1T-PtSSe; DFT (PBEsol) (remark: doubtful); average DOS within approximately ±0.2 eV of the Fermi level: 0.163 states/eV per atom
Al2O3 [R3m, no. 160]; HSE06@PBE; theoretical bandgap energy: 5.95 eV [experimental value: Al2O3 (phase not stated): band gap = 8.7 eV (approximate value)]
K2SeBr6 [Fm-3m], +0.5% uniaxial strain along [110]; DFT (PBE); average volume per atom: 34.0 Å^3/atom [experimental value: unstrained K2SeBr6 (Fm-3m): volume = 30.91 Å³/atom (diffraction)]
Mg2Bi [P6/mmm, no. 191]; DFT-LDA; elastic stiffness coefficient c11: 59.01 GPa; elastic stiffness coefficient c12: 42.23 GPa; elastic stiffness coefficient c13: 33.65 GPa; elastic stiffness coefficient c33: 44.59 GPa; elastic stiffness coefficient c44: -0.34 GPa
SiGeO4 [F-43m]; DFT (PBEsol); formation energy from the elements: -2.22 eV per atom
In2GaAs3 [Imm2, no. 44], -1% biaxial strain in the (001) plane; DFT (PBE); longest center-to-vertex distance in the As coordination polyhedron: 2.664 Å; strain component in the direction normal to (001): 0.986 %
TiPt3Si4 [Pm, no. 6]; DFT (PBE); average DOS within approximately ±0.2 eV of the Fermi level: 0.569 states/eV per atom
MoSTe, nanosheet, -1.5% biaxial strain in its plane; DFT-LDA; ΔE vs. the undeformed cell: 6.803 meV per atom; mean normal membrane stress (tension positive): -2.353 N/m
Zn2SnGeO6 [R3]; RPBE; CBM effective mass: 0.20 m0
Mg2ZnO3 [P-6m2, no. 187], +1.2% uniaxial strain along [1-100]; HSE06@PBE; theoretical E_g^dir: 4.014 eV
TiCu [R-3m, no. 166]; EAM (force field) (remark: doubtful: it relaxed to a cell whose proportions differ from the given one's by over 8%); frequency of the lowest Γ-point optical mode (negative values denote imaginary frequencies): 117.3 cm-1
Nb6BiSb [Pm-3, no. 200], +4.5% shear strain between [001] and [110]; r2SCAN meta-GGA; theoretical bandgap energy: 0.00 eV
CsKMgSe2 [P-4m2, no. 115], at 3 GPa; r2SCAN meta-GGA; average volume per atom: 31.2 Å^3/atom
Pt3Ni3GeSi2 [I-4m2, no. 119], -0.75% biaxial strain in the (001) plane; DFT (PBEsol); average volume per atom: 14.1 Å^3/atom
Lu4AlNbO10 [Cc, no. 9], -3.6% biaxial strain in the (100) plane, other dimensions held; DFT (PBE) (remark: doubtful); CBM effective mass: 4.79 m0
Mo2FeB2 [P4/mbm, no. 127], +1% uniaxial strain along [100]; DFT (PBE); magnetic moment: 0.37 Bohr magnetons per atom
NaAgO [I4/mmm], started as I4/mmm; DFT (PBEsol) (remark: without LO-TO splitting); highest-frequency Γ mode without LO–TO splitting: 514 cm-1
In4BSb5 [R3m, no. 160]; PET-OMat-S (machine-learned potential); formation energy from the elements: 0.16 eV per atom
PdAu3 [I4/mmm], +1.5% uniaxial strain along [001]; r2SCAN meta-GGA; length of lattice vector a: 4.098 Å; c: 8.045 Å; theoretical density: 17.14 g/cm³; avg. NN distance r_NN: 2.871 Å; shortest Pd nearest-neighbour distance: 2.871 Å; longest center-to-vertex distance in the Pd coordination polyhedron: 2.898 Å
InGaAlP3 [P3m1, no. 156], -2% biaxial strain in the (0001) plane; DFT (PBEsol); frequency of the lowest Γ-point optical mode (negative values denote imaginary frequencies): 57.42 cm-1
TiPtSe4 [P2/m, no. 10], on the lattice of HfPtSe4; r²SCAN+D3(BJ); avg. NN distance r_NN: 2.543 Å; average nearest-neighbor distance at the 6-coordinate Ti site: 2.583 Å
corundum-type In2O3 [R-3c, no. 167], +1.5% shear strain between [1-100] and [0001]; DFT (PBEsol) (remark: doubtful); average ε_∞: 5.154; n_avg (long-wavelength limit, mean over directions): 2.270 [experimental value: unstrained In2O3 (bixbyite, Ia-3): electronic permittivity = 4.6; unstrained In2O3 (cubic, Ia-3): refractive index = 2.093 (at 589 nm)]
ordered MoSSe0.5Te0.5 [P3m1, no. 156], -3% biaxial strain in the (0001) plane; rev-vdW-DF2; length of lattice vector a: 3.195 Å; c: 13.19 Å; theoretical density: 6.588 g/cm³; avg. NN distance r_NN: 2.475 Å; shortest Se nearest-neighbour distance: 2.524 Å; longest center-to-vertex distance in the Se coordination polyhedron: 2.524 Å
ordered BaZr0.5Ti0.5O3 [P4mm, no. 99], -3% biaxial strain in the (110) plane; rigid-ion Morse (force field) (remark: doubtful; without LO-TO splitting); highest-frequency Γ mode without LO–TO splitting: 1044 cm-1
CaZnFe4O8 [R3m, no. 160], -4.5% uniaxial strain along [1-100]; rigid-ion Morse (force field); average volume per atom: 10.7 Å^3/atom
rock salt GeC; PBE+D3(BJ); average DOS within approximately ±0.2 eV of the Fermi level: 0.414 states/eV per atom; mean carrier speed at the Fermi energy: 6.857 10⁵ m/s
NaTaSO2 [P4/mmm, no. 123], +2% biaxial strain in the (110) plane, other dimensions held; r2SCAN meta-GGA; CBM effective mass: 0.33 m0
Cs2AgBiIBr5 [I4mm, no. 107], at 4 GPa; DFT (PBE); hole effective mass (harmonic mean over directions): 0.298 m0
CaIrO3 [Cmcm], +1.6% biaxial strain in the (001) plane, other dimensions held; DFT (PBE); average DOS within approximately ±0.2 eV of the Fermi level: 0.684 states/eV per atom; highest spin moment of any atom: 0.000 μB
K6Si2O7 [P21/c], +4.5% biaxial strain in the (100) plane; DFT (PBE); average volume per atom: 18.8 Å^3/atom [experimental value: unstrained K6Si2O7 (P21/c): volume = 17.05 Å³/atom (diffraction)]
tetragonal SnTiO3; DFT (PBEsol); Debye temperature Θ_D from the average sound velocity: 373.4 K
n = 2 Ruddlesden–Popper Sr3Ti2O7, -1% biaxial strain in the (001) plane; PET-OMAD-S (machine-learned potential); average volume per atom: 12.5 Å^3/atom [experimental value: unstrained Sr3Ti2O7 (I4/mmm): volume = 12.92 Å³/atom (diffraction)]